{"formula": "L12 Ni3Fe", "sg": "Pm-3m, no. 221", "xc": "WC", "density of states within about 0.2 eV of the Fermi level [states/eV per atom]": 0.725, "mean Fermi velocity [10⁵ m/s]": 3.095, "spin polarisation near the Fermi level [%]": -57.63, "largest spin moment on one atom [μB]": 2.870, "observed": "ordered moment = 2.97 μB (for Fe, neutron diffraction)"}
{"formula": "MnVP2", "sg": "Pmn21", "case": "(010) surface, 10.6 Å film", "xc": "PBE", "remark": "doubtful", "density of states within about 0.2 eV of the Fermi level [states/eV per atom]": 0.832}
{"formula": "C1 Hf1 N1 Zr1(11-20)", "sg": "R3m, no. 160", "case": "film thickness 4.9 Å", "xc": "PBEsol", "density of states within about 0.2 eV of the Fermi level [states/eV per atom]": 0.393}
{"formula": "nickel monoaluminide", "case": "(001) surface slab, thickness t ≈ 10 Å (ordered-cell indices)", "xc": "r²SCAN", "density of states within about 0.2 eV of the Fermi level [states/eV per atom]": 0.547}
{"formula": "Co4Pt2Ni", "sg": "C2/m", "case": "(100) surface, 4.2 Å film", "xc": "PBEsol", "density of states within about 0.2 eV of the Fermi level [states/eV per atom]": 1.330, "spin polarisation near the Fermi level [%]": -72.52, "largest spin moment on one atom [μB]": 1.944}
{"formula": "Bi1 Cu1(11-20)", "sg": "P6_3/mmc, no. 194", "case": "film thickness 4.3 Å", "xc": "PBE+D3", "density of states within about 0.2 eV of the Fermi level [states/eV per atom]": 0.302}
{"formula": "CaMnSi", "sg": "P4/nmm", "case": "(100) surface, 3.9 Å film", "xc": "PBE", "density of states within about 0.2 eV of the Fermi level [states/eV per atom]": 0.850, "spin polarisation near the Fermi level [%]": -12.68, "largest spin moment on one atom [μB]": 3.019}
{"formula": "RhCo", "sg": "R-3m", "case": "(11-20) surface, 9.1 Å film", "xc": "PBE", "density of states within about 0.2 eV of the Fermi level [states/eV per atom]": 1.485, "spin polarisation near the Fermi level [%]": -26.87, "largest spin moment on one atom [μB]": 1.941}